Simulation summary

LuBiAl₂O₆ [R3], +1.2% equibiaxial strain in (0001)
functional: mBJ
electron effective mass m*: 0.50 m_0

GeSiN₂O [P2₁], +0.75% equibiaxial strain in (010)
functional: DFT-r2SCAN
computed electronic band gap: 4.3 eV

zinc chloride (ZnCl₂) [R3̄m]
functional: rVV10
volume: 22 A^3/atom
expt.: ZnCl2 (P21/c): volume 25.33 Å³/atom (diffraction)

Cu3Sn [Pm-3m]
functional: DFT-PBEsol
DOS within ~0.2 eV of EF: 0.276 states/eV per atom
average Fermi velocity: 11.00 10⁵ m/s

moissanite-6H (silicon carbide), P63mc (form 2) before relaxation
functional: DFT-PBE
energy relative to the R3m phase: -0.02 meV/atom

ordered AgTa₀.₅Nb₀.₅O₃ [R3]
functional: TPSS
electron effective mass m*: 0.61 m_0

MoReS₄ [R3m], at 3 gigapascals
functional: PBE+D3(BJ)
DOS within ~0.2 eV of EF: 0.583 states/eV per atom

AuAgSn2 [P-3m1]
functional: DFT (LDA)
E_form: -0.1 eV atom⁻¹

marcasite-type RuAs2 [Pnnm]
functional: RPBE
Debye temperature derived from elastic moduli: 446.5 K

zincblende zinc sulfide [F4̄3m], +0.8% equibiaxial strain in (001)
functional: DFT (LDA)
electron effective mass m*: 0.17 m_0
expt.: unstrained ZnS (zincblende, F-43m): electron mass 0.34 m_e (average mass at zone centre)

SnSi2 [P6/mmm]
functional: DFT-PBE
remark: doubtful: it includes the strain energy of another functional's geometry
energy relative to the P3̄m1 phase: 232.9 meV/atom

Cu₂MnSn [Ama2], +0.5% [100] uniaxial strain
functional: DFT-PBEsol
remark: not the ground state
DOS within ~0.2 eV of EF: 0.695 states/eV per atom
DOS spin polarization near EF: -29.56 %
largest local spin magnetic moment μ_spin: 2.644 Bohr magnetons
elastic strain energy: 0.216 meV/atom
longitudinal stress in uniaxial tension (+) or compression (−): 0.791 GPa
expt.: unstrained Cu2MnSn (Heusler, Fm-3m): ordered moment 4.1 μB (for Mn)

cubic Y2O3 [Ia-3], -1% biaxial strain in the (001) plane
functional: DFT-PBE
elastic strain energy: 2.112 meV/atom
direction-averaged in-plane stress σip (positive for tension): -2.143 GPa

NbAg₇ [Im3̄m]
functional: DFT-PBE
volume: 18 A^3/atom

Ba₃Zr₂Te₇ [I4/mmm]
functional: DFT-r2SCAN
remark: doubtful: it includes the strain energy of another functional's geometry
E_form: -1.5 eV atom⁻¹

ordered AgGaS₀.₅Se₁.₅ [P3m1]
functional: rev-vdW-DF2
DOS within ~0.2 eV of EF: 0.404 states/eV per atom

In₂AlAsSb₂ [P3m1], (0001) plane strained biaxially by +3%, remaining dimensions unchanged
functional: r2SCAN+rVV10
elastic strain energy: 20.38 meV/atom
direction-averaged in-plane stress σip (positive for tension): 3.346 GPa

Fe₆SnGe₂Si₃ [P3m1], +3.6% [0001] uniaxial strain
functional: DFT-r2SCAN
DOS within ~0.4 eV of EF: 0.563 states/eV per atom
DOS spin polarization near EF: -11.00 %
largest local spin magnetic moment μ_spin: 2.088 Bohr magnetons

ordered Mg₀.₅Zn₀.₅SnO₃ [R3]
functional: PBE+D3(BJ)
remark: doubtful: it includes the strain energy of another functional's geometry
E_form: -1.8 eV atom⁻¹

Ta₃Nb₄P₇ [C2/m]
functional: DFT-PBEsol
E_form: -0.7 eV atom⁻¹

Hf₂ZrSe₆ [P3̄1m], at 3 gigapascals
functional: DFT-HSE06
computed electronic band gap: 0.4 eV

lithium digermanate (Li₂Ge₂O₅) [Ccc2]
functional: SevenNet-l3i5 (machine-learned potential)
volume: 13 A^3/atom

KLaFeTaO₆ [F4̄3m]
functional: DFT-PBE
DOS within ~0.2 eV of EF: 0.428 states/eV per atom
DOS spin polarization near EF: -99.99 %
largest local spin magnetic moment μ_spin: 0.904 Bohr magnetons

Li3LaBi2 [P-3m1], +2% biaxial strain in the (0001) plane
functional: PBE+D3(BJ)
elastic strain energy: 5.378 meV/atom
direction-averaged in-plane stress σip (positive for tension): 1.748 GPa

dinickel germanide (Ni₂Ge) [P6₃/mmc]
functional: DFT-PBE
density: 8.799 g/cm3
mean nearest-neighbour (NN) spacing: 2.401 angstrom
cell parameter a: 4.030 angstrom
cell parameter along the c axis: 5.100 angstrom
average distance from the Ni site to the atoms in its nearest-neighbour shell: 2.597 angstrom
expt.: a = 3.96 Å (NiAs type)

InGa3N2As2 [Amm2]
functional: PBE+D3(BJ)
E_form: -0.1 eV atom⁻¹

ordered Ge₀.₁₂₅Si₀.₈₇₅ [R3m], -3% equibiaxial strain in (0001)
functional: PET-OMAD-S (machine-learned potential)
elastic strain energy: 22.29 meV/atom
direction-averaged in-plane stress σip (positive for tension): -6.050 GPa

Sr₂RuNbO₆ [I4/m], -1.5% equibiaxial strain in (001)
functional: DFT-PBEsol
computed electronic band gap: 0.0 eV

L10 NiFe [P4/mmm], initial structure: P4/mmm
functional: PET-OMat-S (machine-learned potential)
E_form: -0.1 eV atom⁻¹

Rb₄GaVF₁₂ [P3̄m1]
functional: DFT-PBEsol
lowest Γ-point phonon frequency excluding acoustic modes (imaginary reported as negative): 35.56 cm^-1

platinum (Pt)
functional: MEAM (force field)
E − E_hcp: -22.32 meV/atom

LaTaN₂F₂ [Cmc2₁], shear strain of +2.25% between the [001] and [010] directions
functional: CHGNet 0.3.0 (machine-learned potential)
elastic strain energy: 0.591 meV/atom
τ: 0.570 GPa